{"formula": "ordered EuS₀.₅Te₀.₅", "sg": "P4/mmm", "xc": "r2SCAN", "mean atomic volume [Å^3/atom]": 30.4}
{"formula": "scheelite-type BaWO₄", "case": "uniaxial ε_[001] = -3.6%, ε⊥ = 0", "xc": "PET-OMAD-S (machine-learned potential)", "strain energy per atom [meV atom⁻¹]": 5.611, "uniaxial normal stress (compression negative) [GPa]": -3.077}
{"formula": "KUF₆", "sg": "R3̄", "xc": "PBEsol", "formation energy from the elements [eV atom⁻¹]": -3.40, "measured": "KUF6 (C2/m): formation enthalpy = -2715 kJ/mol (298.15 K, solution calorimetry)"}
{"formula": "MnNi5Cu2", "sg": "I4/mmm", "xc": "r2SCAN", "density of states within about 0.2 eV of the Fermi energy [states/eV per atom]": 0.545, "spin polarization P close to the Fermi level [%]": -48.05, "largest local spin magnetic moment μ_spin [μB]": 3.520}
{"formula": "Co2LiSi", "sg": "Fm-3m", "xc": "PET-OMat-S (machine-learned potential)", "bulk modulus K [GPa]": 169}
{"formula": "Ba₂SiS₄", "sg": "Ama2", "xc": "HSE06", "calculated VBM–CBM gap [eV]": 4.13}
{"formula": "CdGaPSe", "sg": "R3m", "xc": "rSCAN", "CBM effective mass [m₀]": 0.09}
{"formula": "Ba₄O₃", "sg": "R3̄m", "case": "1 GPa", "xc": "r2SCAN", "density of states within about 0.2 eV of the Fermi energy [states/eV per atom]": 0.356}
{"formula": "Ba₃BiAs₄", "sg": "Immm", "xc": "HISS", "softest optical mode frequency at q = 0 (negative if unstable) [cm^-1]": 22.98}
{"formula": "SnTeS₄", "sg": "P2/m", "xc": "MS0", "remark": "doubtful: it includes the strain energy of another functional's geometry", "formation energy from the elements [eV atom⁻¹]": -0.14}
{"formula": "In₂Al₃As₄Sb", "sg": "I4̄m2", "xc": "PET-MAD-S 1.6 (machine-learned potential)", "formation energy from the elements [eV atom⁻¹]": -0.43}
{"formula": "La2TaNbO8", "sg": "C2", "case": "+1.6% biaxial strain in the (100) plane", "xc": "PBEsol", "remark": "doubtful", "CBM effective mass [m₀]": 3.01}
{"formula": "NaHf₂Cl₆", "sg": "P3̄1m", "xc": "SevenNet-0 (machine-learned potential)", "remark": "without LO-TO splitting", "highest Γ-point phonon frequency [cm^-1]": 265}
{"formula": "Cu₃Pd₃In₂SnSb", "sg": "Pm", "case": "(001)-plane biaxial strain: +1.5%", "xc": "PBEsol", "remark": "doubtful", "strain energy per atom [meV atom⁻¹]": 4.289}
{"formula": "Ag₂HgSnS₃Se", "sg": "Pm", "xc": "MS0", "energy relative to the Cm ordering [meV atom⁻¹]": 69.43}
{"formula": "HfSn₂S₆", "sg": "C2/m", "xc": "r²SCAN+D3(BJ)", "directionally averaged hole effective mass (harmonic mean) [m₀]": 0.754}